First-principles data

Crystal  Space group  Case  Functional  Remark  Highest Γ-point phonon frequency [cm-1]  experiment
Ru2TiAl3  Pmmm  -  PET-OMat-S (machine-learned potential)  without LO-TO splitting  381  -
GaAlPSb  Pmm2  -  DFT-PBE  without LO-TO splitting  382  -
WSi  P-6m2  -  DFT-PBEsol  without LO-TO splitting  412  -
NiCu3  Pm-3m  lattice fixed to that of PtCu3  DFT-PBEsol  without LO-TO splitting  210  -
Pb2HfTiO6  Pmm2  -  DFT-PBE  without LO-TO splitting  702  -
theta-TaN  -  -3% biaxial strain parallel to (0001)  DFT-PBEsol  without LO-TO splitting  591  -
pyrite-type ZnS2  -  -  DFT-PBE  without LO-TO splitting  480  -
Mg6SnO7  R-3m  -  MACE-MPA-0 (machine-learned potential)  without LO-TO splitting  602  -
Li8PbO6  R-3  +4.5% [1-100]/[0001] shear strain  DFT-PBEsol  without LO-TO splitting  627  -
In2GeHfO7  Cm  -  SevenNet-0 (machine-learned potential)  without LO-TO splitting  909  -
cubic perovskite CsCaCl3  Pm-3m  (110) biaxial strain, ε∥ = +3%, ε⊥ = 0  DFT-PBE  without LO-TO splitting  207  -
TiO2  C2221  -  DFT-PBE  without LO-TO splitting  980  TiO2 (P42/mnm): highest zone-centre phonon = 828 cm⁻¹ (300 K, polarised Raman)
InAl2PAs2  Imm2  -2.4% biaxial strain parallel to (010)  DFT-PBE  without LO-TO splitting  424  -
NaPb  P4/mmm  -  DFT-PBEsol  without LO-TO splitting  168  -
cubic CsPbBr3  Pm-3m  +2% uniaxial strain along [110]  CHGNet 0.3.0 (machine-learned potential)  without LO-TO splitting  101  -
KNaZn2F6  Fm-3m  under 3 GPa pressure  PET-OMAD-S (machine-learned potential)  without LO-TO splitting  571  -
In5Sc3N8  Cmm2  -  PET-MAD-S 1.6 (machine-learned potential)  without LO-TO splitting  620  -
calcite CaCO3  -  -  DFT-PBE  without LO-TO splitting  1399  CaCO3 (calcite, R-3c): highest zone-centre phonon = 1440 cm⁻¹ (powder, film, micro-Raman)
Hg3GaN  Pm-3m  -  DFT-PBEsol  without LO-TO splitting  296  -
K3Mo2O7I  P63/mmc  lattice fixed to that of K3Mo2O7Br  DFT-PBEsol  without LO-TO splitting  953  -
AuAlSe2  P63/mmc  -  SevenNet-0 (machine-learned potential)  without LO-TO splitting  343  -
Heusler LiIrGa2  -  -  DFT-PBE  without LO-TO splitting  369  -
In2ClBr  P4/mmm  -  PET-MAD-S 1.6 (machine-learned potential)  without LO-TO splitting  129  -
WS2  -  sheet, +2% biaxial strain in its plane  DFT-PBE  without LO-TO splitting  416  -
NaCl-type NaBr  -  -  r²SCAN+D4  without LO-TO splitting  135  NaBr (Fm-3m): highest zone-centre phonon = 135 cm⁻¹ (film, far-infrared transmission)
Ge3Si  P2/m  -  GFN1-xTB (tight binding)  without LO-TO splitting  384  -
BaFCl  P4/nmm  -  DFT-PBEsol  without LO-TO splitting  283  -
hexagonal CsMgCl3  P63/mmc  -1.5% biaxial strain parallel to (0001)  DFT-PBE  without LO-TO splitting  364  -
InGaPSb  Pmm2  (010) biaxial strain, ε∥ = +1.6%, ε⊥ = 0  DFT-PBEsol  without LO-TO splitting  290  -
WGe2  I4/mmm  -  DFT-PBEsol  without LO-TO splitting  273  -
CsRbHfCl6  F-43m  -  DFT-PBE  without LO-TO splitting  318  -
BiSbTe4  P-6m2  -  rev-vdW-DF2  without LO-TO splitting  131  -